Calculated properties

rSCAN run on indium [I-43d] finished: atomic volume = 26.6 Å³ per atom; vs observed: In (I4/mmm): volume 26.02 Å³/atom (diffraction)
PBEsol run on InGa2AuSb4 [Pmm2] finished: atomic volume = 29.9 Å³ per atom
PBE run on AuAgGa6 [R-3m] finished: atomic volume = 19.5 Å³ per atom
PBE run on Tl3SbCl6 [Fm-3m], at p = 1.5 GPa finished: atomic volume = 33.8 Å³ per atom
MACE-MPA-0 (machine-learned potential) run on Na6BiAs [P4/mmm] finished: atomic volume = 25.6 Å³ per atom
PET-OMat-S (machine-learned potential) run on CsRbPtCl6 [F-43m], at p = 6 GPa finished: atomic volume = 24.0 Å³ per atom
PET-OMat-S (machine-learned potential) run on α-Ga2O3 [R-3c], -0.5% biaxial strain in the (11-20) plane finished: atomic volume = 10.0 Å³ per atom; vs observed: unstrained Ga2O3 (C2/m): volume 10.44 Å³/atom (273 K, diffraction)
EAM (force field) run on Fe3Pt2Ni3 [Pmmm], -1% (010) biaxial strain finished: atomic volume = 11.6 Å³ per atom